DFT results

At the Stillinger-Weber (force field) level, zinc-blende CdTe (space group F-43m) (+1% biaxial strain in the (110) plane, other dimensions held) (remark: without LO-TO splitting) shows a maximum zone-center phonon frequency (no LO-TO splitting) of 167 cm⁻¹. Experimentally, unstrained CdTe (F-43m) has a highest zone-centre phonon of 141 cm⁻¹ (Raman scattering).